{"compound": "double perovskite Ba2YSbO6", "space_group": "Fm-3m", "method": "r²SCAN", "mass density [g/cc]": 6.44, "ΔE vs. competing phases [meV/atom]": -110, "E_coh [eV per atom]": 5.73}
{"compound": "CsRb3Mg2I8", "space_group": "Pm", "method": "HSE06", "calculated electronic band gap [eV]": 4.6}
{"compound": "TiVC2", "space_group": "Pmmn", "method": "GGA-PBEsol", "ΔHf [eV per atom]": -0.7}
{"compound": "PrMoO3", "space_group": "Pnma", "method": "r²SCAN+U", "ΔHf [eV per atom]": -2.9}
{"compound": "Y3AlPo6", "space_group": "Cmc2_1", "system": "temperature: 300", "method": "r²SCAN", "maximum directional lattice thermal conductivity at 300 K from the Boltzmann transport equation with r2SCAN [W m⁻¹ K⁻¹]": 1.19, "κL (avg., isotopically pure, 300 K, r2SCAN-BTE) [W m⁻¹ K⁻¹]": 1.09, "fractional four-phonon contribution to the inverse lifetime of heat-carrying phonons at 300 K from Boltzmann transport theory at the r2SCAN level [%]": 6.9, "thermal-conductivity-weighted median phonon mean free path at 300 K from r2SCAN BTE calculations [nm]": 39.0, "r2SCAN phonon thermal conductivity in the a direction at 300 K from Boltzmann transport theory [W m⁻¹ K⁻¹]": 1.19, "r2SCAN lattice thermal conductivity κL in the b direction at 300 K from the phonon Boltzmann equation [W m⁻¹ K⁻¹]": 0.91}
{"compound": "RhAlSi6(02-21) surface", "space_group": "R-3", "method": "r²SCAN", "work function [eV]": 4.5}
{"compound": "Bi2CuI7", "space_group": "P1", "method": "r²SCAN+rVV10", "G [GPa]": 10, "modulus of elasticity [GPa]": 26}
{"compound": "TlGeTe2", "space_group": "P2_1/c", "method": "G0W0 with spin-orbit coupling", "calculated electronic band gap [eV]": 1.0}
{"compound": "PrRhO3", "space_group": "Pnma", "method": "HSE06", "remark": "4f levels left out", "calculated direct gap Eg^dir [eV]": 2.21}
{"compound": "Ca2SnO4", "space_group": "Pmc2_1", "method": "r²SCAN", "bulk modulus K [GPa]": 128, "measured": "Ca2SnO4 (orthorhombic Pb2PtO4-type, Pbam): bulk modulus 125 GPa (300 K, high-pressure synchrotron powder XRD)"}
{"compound": "KNaLiAs", "space_group": "P63mc", "method": "HSE06", "lattice thermal conductivity along the most conductive direction at 300 K from the Boltzmann transport equation with HSE06 [W m⁻¹ K⁻¹]": 2.00}
{"compound": "Hf3TeS5(10-10) surface", "space_group": "P31m", "method": "r²SCAN+rVV10", "specific surface energy [J m-2]": 1.0}
{"compound": "Ta2Tl2CS2", "space_group": "R-3m", "method": "vdW-DF3-opt2", "ΔHf [eV per atom]": -0.7}
{"compound": "ScMgRhSn", "space_group": "F-43m", "method": "r²SCAN", "bulk modulus K [GPa]": 113}
{"compound": "Ag3Ge5As6", "space_group": "I-43m", "method": "HSE06", "calculated direct gap Eg^dir [eV]": 0.99, "calculated band-gap energy (incl. SOC) [eV]": 0.94}
{"compound": "Cu5Be5Zn2", "space_group": "P4mm", "method": "r²SCAN", "bandwidth of hyperbolic dispersion [eV]": 0.00, "chroma C*": 29, "lightness L*": 85, "red–green coordinate a*": 19, "b*": 22, "smallest principal value of ħω_p [eV]": 8.12}
{"compound": "PrNi12B6", "space_group": "Cmc21", "method": "r²SCAN", "redness minus yellowness (a* − b*)": -7.0}
{"compound": "YNbO4", "space_group": "P2/c", "method": "r²SCAN, of the electrons alone, at long wavelengths", "optical birefringence": 0.078, "refractive index n": 2.133}
{"compound": "La3CuO", "space_group": "Pnma", "method": "r²SCAN", "magnetic moment per atom [μ_B/atom]": 0.0}
{"compound": "Li6SrBi2Te", "space_group": "R3m", "method": "HSE06+D3", "volume per atom [Å³ per atom]": 20}
{"compound": "Ti2MoCu", "space_group": "P4/mmm", "method": "r²SCAN", "magnetic moment per atom [μ_B/atom]": 0.0}
{"compound": "Ba2SrTeO6", "space_group": "R-3", "method": "HSE06", "magnetic moment per atom [μ_B/atom]": 0.0}
{"compound": "ScNb13N(001) surface", "space_group": "P4/mmm", "method": "r²SCAN", "specific surface energy [J m-2]": 1.9}
{"compound": "rock salt GeTe", "method": "HSE06 with spin-orbit coupling where it matters, averaged at 300 K, over all directions", "average hole effective mass (HSE06) [m_e]": 0.04, "measured": "GeTe (R3m): hole mass 0.3 m_e (2e+20 carriers per cm³, density-of-states)"}